Simulation summary

Within PET-OMat-S (machine-learned potential), TiVO4 (space group P21/c) is found to have a V/N of 10.5 Å^3/atom.

Au (space group Fm-3m) was studied in MS2, where its DOS within ~0.2 eV of E_F equals 0.279 states/eV per atom and its average v_F equals 13.54 10⁵ m/s.

Sc₂PBr (space group P4/mmm) (under 4 GPa pressure) was studied in GGA-PBE, where its DOS within ~0.2 eV of E_F equals 1.167 states/eV per atom and its average v_F equals 2.703 10⁵ m/s.

Within GLLB-SC, CdBiS2Cl (space group Pnma) (-3% biaxial strain in the (100) plane, other dimensions held) is found to have a theoretical minimum direct band gap of 3.749 eV.

WN (space group P6₃mc) was studied in GGA-PBEsol, where its enthalpy of formation equals -0.21 eV per atom. Measurements on WN (phase not stated) find a formation enthalpy of -24 kJ/mol.

Within GGA-PBE, Ru₂CTe (space group Pmn2₁) is found to have a first-shell Te bond distance (max.) of 3.044 Å.

MnP-type NiSi (uniaxially strained by -1% along [010]) was studied in GGA-PBE, where its first-shell Ni bond distance (max.) equals 2.701 Å and its mean transverse strain ε_trans equals 0.426 %.

TaSi₂CGe₂ (space group P3m1) was studied in SevenNet-0 (machine-learned potential), where its V/N equals 15.5 Å^3/atom.

Within GGA-PBEsol, LaSb₂ (space group Cmce) ((001)-plane biaxial strain: +2.4%) is found to have a first-shell Sb bond distance (max.) of 3.434 Å and an ε_zz (z normal to the (001) plane) of -2.852 %.

Within PW91, Fe4STe3 (space group Pmm2) is found to have a theoretical band gap E_g of 0.00 eV.

CrLa₂O₆ (space group I-42m) was studied in GGA-PBE (remark: doubtful), where its m_h* (harmonic average over directions) equals 2.489 m0.

Within vdW-DF, PbGe₅C₂ (space group P3m1) is found to have a DOS within ~0.4 eV of E_F of 0.202 states/eV per atom.

Cu₃Ni (space group Pm-3m) was studied in r²SCAN, where its shear modulus (VRH average) equals 57.20 GPa, its polycrystalline Young's modulus (Hill) equals 155.0 GPa, its elastic stiffness coefficient c11 equals 215.3 GPa, its elastic stiffness coefficient c12 equals 160.2 GPa, its elastic stiffness coefficient c44 equals 92.77 GPa and its Voigt-Reuss-Hill Poisson ratio ν_VRH equals 0.355.

ZnGeTe₂ (space group R-3m) was studied in SCAN, where its DOS within ~0.2 eV of E_F equals 0.293 states/eV per atom and its average v_F equals 7.938 10⁵ m/s.

Within GGA-PBEsol, ordered Ge₀.₅Si₀.₅O₂ (space group Cmmm) (uniaxially strained by +2% along [100]) is found to have a first-shell Si bond distance (max.) of 1.841 Å and a mean transverse strain ε_trans of -0.230 %.

MnMgTe₂ (space group P3m1) was studied in LDA (remark: not the ground state), where its largest local spin magnetic moment μ_spin equals 4.424 Bohr magnetons.

Within GGA-PBE, a 2D sheet of AlGaMnS₄ (remark: not the ground state) is found to have a length of lattice vector a of 3.694 Å, a ⟨d_NN⟩ of 2.323 Å, a vertical distance between the top and bottom atoms of 9.182 Å, a shortest Al–X distance (X in the first shell) of 2.201 Å and a first-shell Al bond distance (max.) of 2.340 Å.

Within GGA-PBEsol, cubic Laves phase PbAu₂ is found to have a V/N of 21.0 Å^3/atom. In experiments on it, the volume is 20.75 Å³/atom (diffraction).

alpha-BiB3O6 (space group C2) (-1.6% uniaxial strain along [001]) was studied in GGA-PBEsol, where its strain energy equals 1.492 meV atom⁻¹ and its tension-positive uniaxial stress equals -1.946 GPa.

Ag2NiSn (space group Pmmn) was studied in SevenNet-0 (machine-learned potential), where its V/N equals 17.2 Å^3/atom.

Within HSE06@PBE, PbHfO₄ (space group Cmmm) is found to have a theoretical minimum direct band gap of 2.248 eV.

Within PET-MAD-S 1.6 (machine-learned potential), Sc₃GaIn₂N₆ (space group Cm) is found to have an enthalpy of formation of -1.10 eV per atom.

Within PET-MAD-S 1.6 (machine-learned potential), Ta3V7C6 (space group P-62m) (remark: without LO-TO splitting) is found to have an ω_max(Γ) of 627 cm^-1.

Within MACE-MPA-0 (machine-learned potential), AlZnScO₄ (space group R3m) ((0001)-plane biaxial strain: -1%) is found to have a lowest optical-branch frequency at the BZ center (negative for an imaginary mode) of 104.8 cm^-1.

Within r2SCANh, Rb2SrPbBr6 (space group P21/c) is found to have a theoretical minimum direct band gap of 3.574 eV.

Within GGA-PBEsol, InF₃ (space group Pm-3m) ((001)-plane biaxial strain: -1.2%) is found to have an electron effective mass m* of 0.41 m0.

Within RPBE, As (space group Pm-3m) is found to have a DOS within ~0.2 eV of E_F of 0.425 states/eV per atom and an average v_F of 16.30 10⁵ m/s.

As₂FeAlO₆ (space group C2/m) was studied in GGA-PBEsol, where its DOS within ~0.2 eV of E_F equals 0.302 states/eV per atom and its spin polarization P close to the Fermi level equals -61.92 %.

iridarsenite (IrAs₂) was studied in GGA-PBEsol, where its m_h* (harmonic average over directions) equals 0.484 m0.

CrMo3O12 (space group Pm) (on the lattice of WMo3O12) was studied in HSE03 (remark: doubtful), where its theoretical minimum direct band gap equals 2.211 eV.

Within GGA-PBEsol, GaSc₂N₃ (space group P-3m1) ((0001)-plane biaxial strain: -0.5%) is found to have an ε(0) of 44.5.

Y₂GeTiO₆ (space group R32) was studied in MACE-MPA-0+D3(BJ) (machine-learned potential), where its enthalpy of formation equals -2.82 eV per atom.